DFT results

| Crystal | Symmetry | Case | Functional | Volume [Å3/atom] | expt. |
|---|---|---|---|---|---|
| In8Ge3 | C2/m, #12 | +2.4% biaxial strain in the (001) plane | DFT-PBEsol | 23.7 | - |
| ZrMoN2 | P4/mmm, #123 | - | MACE-MPA-0 (machine-learned potential) | 11.3 | - |
| Ag5Te2Cl | C2/m, #12 | - | DFT-HSE06 | 27.1 | Ag5Te2Cl (P21/c): volume = 22.66 Å³/atom (diffraction) |
| CIN | R3m, #160 | at 4 GPa | DFT (LDA) | 18.7 | - |
| TaNb2Mo2W6 | Cm | -2% biaxial strain in the (100) plane | SevenNet-0 (machine-learned potential) | 16.5 | - |
| Ta2Ru3 | C2/m | - | MACE-MPA-0 (machine-learned potential) | 15.5 | - |
| ordered ZrSe0.5Te0.25S1.25 | Cm, #8 | - | rVV10 | 25.3 | - |
| MoCoGe | Pnma, #62 | at 2 GPa | PET-MAD-S 1.6 (machine-learned potential) | 13.0 | - |
| CrTe5 | Cmmm, #65 | - | SevenNet-0 (machine-learned potential) | 30.8 | - |
| ZnS2C2Te6F6 | R-3, #148 | - | r²SCAN+D3(BJ) | 22.5 | - |
| MgFeRh4Al2 | P4/mmm, #123 | - | MACE-MPA-0 (machine-learned potential) | 13.9 | - |
| Cu3LaAs2 | P-3m1, #164 | - | DFT (LDA) | 16.3 | - |
| Co4AgTi5 | P4/mmm, #123 | - | PET-OMat-S (machine-learned potential) | 14.1 | - |
| Zr2NbReS8 | Imm2, #44 | +0.75% uniaxial strain along [001] | rVV10 | 20.9 | - |
| Zr2MnZn | P4/mmm, #123 | at 2.5 GPa | mBEEF | 16.8 | - |
| Hf3Co2NiSi3 | P3m1, #156 | - | DFT-r2SCAN | 16.0 | - |